We ran HSEsol on intermetallic HfRh (No. 221) and found that its enthalpy of formation is -0.98 eV/atom. Experimentally, it has a formation enthalpy of -191.6 kJ/mol (experimental value quoted from Topor and Kleppa). We ran B3LYP on La2Hf2O7 pyrochlore (remark: without LO-TO splitting) and found that its highest Γ-point phonon frequency is 746 cm-1. Experiment gives it a highest zone-centre phonon of 755 cm⁻¹ (pyrochlore, powder, highest Raman-active mode, F2g, Raman spectroscopy). We ran LC-ωPBE on Na3VB6O13 (No. 19) (with r2SCAN cell and atomic positions) and found that its calculated minimum direct energy gap is 10.91 eV. We ran r2SCAN0 on cubic Laves phase LuFe2 and found that its net magnetic moment μ is 1.50 μB per atom. Measurements on it find a saturation moment per atom of 0.99 μB (C15).